Calculated properties

Q: What does r2SCAN+SOC give for Cu substituting for Mg (site 1 of 3) in K2Mg3SiP4 (C2) (1 in 9)?
A: The substitutional energy is 1.85 eV.

Task: estimate the optB86b-vdW result for Zr substituting for Ti (site 1 of 2) in hexagonal BaTiO3 (P63/mmc) (1 in 6) (remark: doubtful: it includes the strain energy of another functional's geometry).
Answer: substitutional energy -0.81 eV

Task: estimate the GGA-PBEsol result for neutral Oᵢ in double perovskite RuLa₂LiO₆ (relative to the pure elements, supercell of 40 atoms) (remark: not the ground state).
Answer: formation enthalpy 1.47 eV

Task: estimate the r²SCAN result for Ag_Ir in AlIrV₆ (Pm-3, No. 200) (1 out of 4).
Answer: electronic DOS in a window of about ±0.4 eV centered on the Fermi energy 0.989 states/eV per atom

Q: What does HISS give for the (10-10) surface of CoNiW2P4 (P-3m1) (8.6 Å film)?
A: The calculated energy gap is 0.00 eV.

Task: estimate the r²SCAN result for neutral Sᵢ in ZnCd₇S₇Te (R3m, No. 160) (48-site supercell) (remark: doubtful: the cell, or its vacuum, may be too small for this result).
Answer: calculated widest gap in the density of states around E_F 0.748 eV and calculated gap between the highest occupied and lowest unoccupied levels 0.748 eV

Task: estimate the GGA-PBEsol result for Li_Zr in dizirconium silicide (Zr₂Si) (I4/mcm, No. 140) (1 out of 16).
Answer: electronic DOS in a window of about ±0.4 eV centered on the Fermi energy 0.687 states/eV per atom

Task: estimate the HSE result for Ti_Zn in zinc telluride (ZnTe) (P6₄22, No. 181) (1 out of 12).
Answer: calculated widest gap in the density of states around E_F 1.246 eV, calculated gap between the highest occupied and lowest unoccupied levels 1.246 eV, M_tot per cell 2 Bohr magnetons and largest atomic spin magnetic moment 1.582 Bohr magnetons
Measurements on undoped ZnTe (F-43m) find a band gap of 2.26 eV.

Q: What does rev-vdW-DF2 give for an atomically thin sheet of PtTaS₂Se₂ (Cm, No. 8) (4L)?
A: The electronic DOS in a window of about ±0.2 eV centered on the Fermi energy is 0.582 states/eV per atom.

Task: estimate the HSE result for Sr4AlGaTe8 (Pm).
Answer: calculated energy gap 0.00 eV

Q: What does r2SCAN-L give for In_Si in orthorhombic zinc silicon nitride (1 out of 8)?
A: The M_tot per cell is 1 Bohr magnetons and the largest atomic spin magnetic moment is 0.131 Bohr magnetons.

Q: What does DD-r2SCANH give for a neutral P vacancy (next to 4 Al) in GaAl4P2As3 (Imm2) (30-atom cell) (remark: doubtful: the moment doesn't fit the electron count, so bands are partly filled on this k-mesh)?
A: The calculated widest gap in the density of states around E_F is 0.905 eV, the calculated gap between the highest occupied and lowest unoccupied levels is 0.000 eV, the M_tot per cell is 0.504 Bohr magnetons and the largest atomic spin magnetic moment is 0.031 Bohr magnetons.